Computed values

We ran LDA on NbGe2 (space group Fddd) (on the lattice of NbSi2) and found that its computed band gap is 0.00 eV. In experiments on unstrained NbGe2 (phase not stated), the band gap is 0 eV (metallic, no gap).
We ran GGA-PBE on LaS3Sc (space group Pnma) (-1.5% biaxial strain in the (010) plane) and found that its computed band gap is 1.74 eV.
We ran r²SCAN on Co3Fe3Si2 (space group R3m) and found that its computed band gap is 0.00 eV.
When GaInTe2 (space group P-6m2) is calculated with PBE+D4, the computed band gap is 0.19 eV.
We ran PBE0@PBE on HfO8Zr3 (space group Amm2) and found that its computed band gap is 6.86 eV.
When MoReS2Te2 (space group P3m1) is calculated with rVV10, the computed band gap is 0.00 eV.
When P2S6Zr (space group Fdd2) is calculated with GGA-PBE, the computed band gap is 2.03 eV.
We ran HSEsol on ReSe4W (space group P-6m2) (at 2 GPa) and found that its computed band gap is 0.00 eV.
We ran HSE on Ni3SSe2 (space group Cmcm) and found that its computed band gap is 0.00 eV.
We ran GGA-PBE on Cu2InScO4 (space group P-31m) (+3% uniaxial strain along [0001], other dimensions held) and found that its computed band gap is 0.98 eV.
We ran rVV10 on boron nitride (space group P63/mmc) (+1% biaxial strain in the (0001) plane) and found that its computed band gap is 3.50 eV. Measurements on unstrained BN (hexagonal, P63/mmc) find a band gap of 6.4 eV (approximate).
We ran GGA-PBEsol on In3Ga5N8 (space group Pm) (+1.5% biaxial strain in the (001) plane, other dimensions held) and found that its computed band gap is 0.64 eV.
We ran HSE06@PBE on AlGaN2 (space group P3m1) (P3m1 order with 12% unlike pairs) and found that its computed band gap is 3.77 eV.
We ran AM05 on CsLuTi2O6 (space group Amm2) (at 4.5 GPa) and found that its computed band gap is 2.22 eV.
We ran HSE on C6GeSi5 (space group P31m) (-0.5% biaxial strain in the (10-10) plane) and found that its computed band gap is 3.25 eV.
We ran r²SCAN on HfZrW2Mo2 (space group Imm2) and found that its computed band gap is 0.00 eV.
When AgSn (space group P63/mmc) is calculated with LDA, the computed band gap is 0.00 eV.
When NaAg4Bi2 (space group R-3m) is calculated with GGA-PBEsol, the computed band gap is 0.00 eV.
When NbSi6Ta2 (space group C222) (at 7.5 GPa) is calculated with WC, the computed band gap is 0.00 eV.
We ran HSE06+D3(BJ) on strontium bromide iodide (space group P4/nmm) (at 1 GPa) and found that its computed band gap is 4.10 eV. In experiments on SrIBr (Pnma) at ambient pressure, the optical gap is 5.7 eV (78 K).
When MoTa2 (space group P-3m1) is calculated with r²SCAN, the computed band gap is 0.00 eV.
When BiPb (space group P4/mmm) (-2% biaxial strain in the (110) plane) is calculated with PW91, the computed band gap is 0.00 eV.
When a free-standing 2D crystal of NaSbSeTe is calculated with PW91, the computed band gap is 0.47 eV.
We ran GGA-PBE on SnTiSi2O8 (space group Cmmm) and found that its computed band gap is 1.80 eV.